Calculated properties

According to GGA-PBEsol, TiAl2CaO6 (space group R-3) has a calculated bandgap energy of 3.29 eV.

At the BEEF-vdW level, ZnIrBa2N (space group P4/mmm) shows a mean atomic volume of 26.2 A^3/atom.

At the HISS+SOC level, SnZnAg2S4 (space group Pc) (+0.75% isotropic strain within the (001) plane) shows a mean atomic volume of 23.2 A^3/atom.

At the r²SCAN level, OsSi4P4 (space group P1) (-1.5% uniaxial strain along [010]) shows an energy relative to the unstrained structure of 2.778 meV/atom and an axial stress under uniaxial loading (tensile positive) of -3.517 GPa.

At the r2SCAN+SOC level, ordered Ta0.75Nb0.25As0.25Sb0.75 (space group Cm) (remark: doubtful: it includes the strain energy of another functional's geometry) shows a formation energy from the elements of -0.19 eV per atom.

According to GGA-PBEsol, SrHgC2O6 (space group R-3) has a θD^el of 240.7 K.

According to EAM (force field), Mo9Ti2Ta (space group Immm) has an incompressibility of 220 GPa.

According to DD-RSH-CAM, ZnTe (space group P6_422) has a calculated bandgap energy of 1.32 eV. Experiment gives ZnTe (F-43m) a band gap of 2.39 eV (2 K).

At the HSE12+SOC level, CsCl-type MgAu (+2.25% isotropic strain within the (001) plane) shows a calculated bandgap energy of 0.00 eV.

At the MACE-MPA-0 (machine-learned potential) level, YK2O6I (space group Fm-3m) shows an incompressibility of 110 GPa.

According to GGA-PBEsol, LiRbSe (space group P4/nmm) has a wavenumber of the lowest-lying optical phonon at the Brillouin zone centre (negative if imaginary) of 68.37 cm-1, an isotropic average of the lattice thermal conductivity tensor at 300 K of 1.999 W/(m·K), a lattice contribution to the thermal conductivity normal to the c axis at 300 K of 2.391 W/(m·K), a κL along the c axis at 300 K of 1.214 W/(m·K) and an orientation-averaged phonon thermal conductivity at 300 K for isotopically pure material of 2.052 W/(m·K).

According to HSE, NiCo3Mn4 (space group P4/mmm) (remark: doubtful: the cell isn't fully relaxed) has a calculated bandgap energy of 0.00 eV.

According to HSE, DyMn2GeSi (space group I4mm) has a net magnetization of 2.59 μ_B/atom.

At the GGA-PBEsol level, Ni2Al3 (space group I4/mmm) shows a mean atomic volume of 12.5 A^3/atom.

According to HSE, NiPtW (space group P4/nmm) has a mean atomic volume of 14.2 A^3/atom.

According to r²SCAN, ordered Sc0.25In0.25Al0.5N (space group C2/m) (+0.8% isotropic strain within the (100) plane) has an energy relative to the unstrained structure of 2.060 meV/atom and an average in-plane normal stress (+ tensile, − compressive) of 4.330 GPa.

According to SevenNet-l3i5 (machine-learned potential), CaAg5Si (space group P4/mmm) has a C44 of 1.92 GPa and a νH of 0.442.

According to vdW-DF-cx, Pb5SrSe6 (space group C2/m) has a mean atomic volume of 29.5 A^3/atom.

According to LDA, WPt3In2 (space group P4/mmm) has a calculated bandgap energy of 0.00 eV.

At the DD-r2SCANH level, K2SnF6 (space group P-31m) shows a calculated bandgap energy of 12.26 eV.

According to optB88-vdW, ordered Hg0.4Cd0.6S0.4Te0.6 (space group R3m) (remark: doubtful: it includes the strain energy of another functional's geometry) has a formation energy from the elements of -0.32 eV per atom.

At the r²SCAN level, Ga4P3N (space group Cm) shows an incompressibility of 99 GPa.

At the GFN1-xTB (tight binding) level, ordered Sn0.25Si0.25Ge0.5 (space group P3m1) (under 4.5 GPa) shows a mean atomic volume of 24.1 A^3/atom.

According to GGA-PBEsol, In2Mg6O (space group P4/mmm) (remark: doubtful: the average over energy may be far from the value at the Fermi level itself, and can even change the other way) has a DOS within ~0.2 eV of EF of 0.305 states/eV per atom.